{"compound": "trigonal HfTaAlC", "space_group": "P3̄m1, trigonal", "system": "oxygen atom occupying a carbon lattice site (next to 6 Ta), 1/8 substitution", "method": "r2SCAN", "lattice parameter a [angstrom]": 3.160, "c-axis lattice parameter [angstrom]": 14.12, "mean distance between the dopant and its 6 nearest neighbours [angstrom]": 2.248, "ΔV/V (per-atom volumes) [%]": -0.310}
{"compound": "platinum", "system": "copper at a substitutional site, 1/27 substitution", "method": "r2SCAN", "lattice parameter a [angstrom]": 3.930, "mean distance between the dopant and its 12 nearest neighbours [angstrom]": 2.743, "ΔV/V (per-atom volumes) [%]": -0.778}
{"compound": "orthorhombic WMo₃N₄", "space_group": "Fmm2, orthorhombic", "system": "carbon atom occupying a nitrogen lattice site (next to 5 Mo and 1 W), 1/12 substitution", "method": "PBEsol", "lattice parameter a [angstrom]": 5.653, "b-axis length [angstrom]": 5.702, "c-axis lattice parameter [angstrom]": 9.878, "mean distance between the dopant and its 6 nearest neighbours [angstrom]": 2.160, "ΔV/V (per-atom volumes) [%]": 0.180}
{"compound": "CrB-type nickel monoboride", "system": "copper atom occupying a nickel lattice site, with 25% copper", "method": "PBE", "lattice parameter a [angstrom]": 3.022, "b-axis length [angstrom]": 7.397, "c-axis lattice parameter [angstrom]": 2.984, "mean distance between the dopant and its 7 nearest neighbours [angstrom]": 2.212, "ΔV/V (per-atom volumes) [%]": 3.054}
{"compound": "Mg5Hg3", "space_group": "P63/mcm", "method": "r2SCAN", "lattice parameter a [angstrom]": 8.261, "c-axis lattice parameter [angstrom]": 5.805, "experiment": "a = 8.26, c = 5.93 Å (D8_8 type)"}
{"compound": "hexagonal Sr₃CrN₃", "space_group": "P6₃/m, hexagonal", "method": "r2SCAN", "lattice parameter a [angstrom]": 7.788, "c-axis lattice parameter [angstrom]": 5.227, "experiment": "a = 7.724, c = 5.249 Å (single crystal, single-crystal X-ray diffraction)"}
{"compound": "monoclinic Hf₂P₃I₃", "space_group": "Pm, monoclinic", "system": "atomically thin sheet, 1 monolayer", "method": "PBE+D3(BJ)", "remark": "doubtful: differences from other cells or methods may come from unequal k-meshes, smearings or other settings", "lattice parameter a [angstrom]": 3.819, "b-axis length [angstrom]": 5.809}
{"compound": "monoclinic HfNbAl₆", "space_group": "C2/m, monoclinic", "system": "iron atom occupying an aluminum lattice site (next to 8 Al, 3 Hf and 1 Nb), 1/18 substitution", "method": "PBE", "lattice parameter a [angstrom]": 9.550, "b-axis length [angstrom]": 3.881, "c-axis lattice parameter [angstrom]": 7.812, "mean distance between the dopant and its 12 nearest neighbours [angstrom]": 2.820, "ΔV/V (per-atom volumes) [%]": -0.772}